Computed values

r2SCAN+rVV10 run on BaSe2S (201) surface in #35 finished: surface formation energy = 0.51 J m-2
r2SCAN+rVV10 run on MgBeTe2 in #156 finished: formation energy = -0.59 eV per atom
r2SCAN meta-GGA run on K3Ni3GeTa3O17 in #156 finished: total magnetic moment per atom = 0.00 μ_B/atom
r2SCAN+U run on SrCuFeO3 in #64 finished: largest local moment = 3.66 μ_B, net magnetization = 0.00 T, FM stabilisation energy against the most favourable competing order = -108.3 meV per magnetic atom
r2SCAN+U run on NiIrSbO6 in #102 finished: G-modulus = 103 GPa, Young's modulus = 267 GPa
r2SCAN meta-GGA run on Ca2RhGeO6 in #14 finished: volume = 10.9 Å³/atom
HSE06, with r2SCAN's spin-orbit correction run on TlPb2SbO4 in #31, light: 405, lifetime: 1, gap: HSE06, bands: semilocal finished: computed bandgap of the PV cell absorber = 2.74 eV
r2SCAN+U run on Li2Zn4Co2Mn3TiO16 in #4 (remark: the magnetic order is undecided) finished: largest local moment = 2.59 μ_B, net magnetization = 0.38 T, FM stabilisation energy against the most favourable competing order = 0.0 meV per magnetic atom
r2SCAN meta-GGA run on Sr3Er2Ru12O36 in #164, bands: r2scan finished: frontier d-electron bandwidth W = 2.38 eV, largest hopping integral in the frontier d bands = 0.488 eV, dimensionality of the strong-hopping network = 2, frontier d-level spread = 0.32 eV
r2SCAN+DMFT at 600 K with a fixed double counting run on BaLaFe4As4 in #123, double counting: fixed, bands: r2scan, kelvin: 600 finished: spectral weight on magnetic ions normalised to the total at the poorer edge of the DMFT energy gap, assigned 0 if there is no gap or a broad band sets it = 0.00 %
r2SCAN+rVV10 run on IrI2Br2 in #98 finished: volume = 31.2 Å³/atom
HSE06 hybrid DFT run on Li4IrO4 in #12 finished: computed electronic band gap = 2.26 eV
r2SCAN+rVV10 run on Cu3(PO4)2 in P-1 finished: largest local moment = 0.70 μ_B, net magnetization = 0.00 T, FM stabilisation energy against the most favourable competing order = -15 meV per magnetic atom; vs measured: ordered moment = 0.68 μB (for Cu)
r2SCAN meta-GGA run on KTlBiF6 in Pc finished: formation energy = -2.52 eV per atom
r2SCAN meta-GGA run on ZrTiCr2Ge2 in #11 finished: G-modulus = 78 GPa, Young's modulus = 193 GPa
r2SCAN+rVV10 run on Ag2Se in #129 finished: volume = 19.5 Å³/atom; vs measured: Ag2Se (P212121): volume = 19.86 Å³/atom (290 K, diffraction)
a learned potential, on a structure that the potential relaxed and DFT didn't run on MgSi3P2 in #119 finished: volume after relaxation with a machine-learning interatomic potential instead of DFT = 20.43 Å³/atom, formation energy from a machine-learning potential on its own relaxed structure without DFT relaxation = -0.258 eV per atom, MLIP energy above competing phases (MLIP-relaxed structure, no DFT relaxation) = 83 meV atom⁻¹
r2SCAN meta-GGA run on V2NiCu in #131 finished: volume = 12.0 Å³/atom
r2SCAN meta-GGA run on Ca2HfRuO6 (22-1) surface in #9 finished: surface formation energy = 1.40 J m-2
r2SCAN meta-GGA run on ZnHfMoO6 in #2 finished: density ρ = 7.01 g/cm3, E_coh = 5.94 eV per atom
r2SCAN meta-GGA run on Mn4Ir3Ge (111) surface in #47 finished: workfunction = 4.32 eV
evGW0 from r2SCAN run on Hf2ON2 in #71 finished: smallest direct gap from eigenvalue self-consistent GW0 = 2.20 eV
r2SCAN meta-GGA run on LaMn2P4 in #139 finished: formation energy = -0.70 eV per atom
HSE06 hybrid DFT run on YMoSbO7 in P-3 finished: computed min. direct gap = 3.34 eV
HSE06 hybrid DFT run on Mg4Ni2GeO8 in #139 finished: HSE06 mean altermagnetic band splitting = 0.064 eV
r2SCAN+U run on HgNi5O6 in #166 finished: G-modulus = 36 GPa, Young's modulus = 102 GPa
r2SCAN meta-GGA run on ScRh3O6 in #14, no spin finished: density ρ = 6.90 g/cm3, E_coh = 5.36 eV per atom
HSE06 hybrid DFT run on Cd3RhO6 in #206 finished: computed min. direct gap = 0.87 eV
r2SCAN meta-GGA run on Mn3BN in #63 finished: volume = 9.8 Å³/atom
r2SCAN+rVV10 run on In4Sb3As in P-43m finished: density ρ = 5.66 g/cm3, energy above the convex hull of competing phases = 15 meV atom⁻¹, E_coh = 2.98 eV per atom, DOS at EF = 0.00 per eV per atom
r2SCAN meta-GGA run on RbSmGaH7 in #2 finished: density ρ = 3.50 g/cm3, energy above the convex hull of competing phases = 44 meV atom⁻¹
r2SCAN meta-GGA run on HfGe in #62, no spin finished: formation energy = -0.69 eV per atom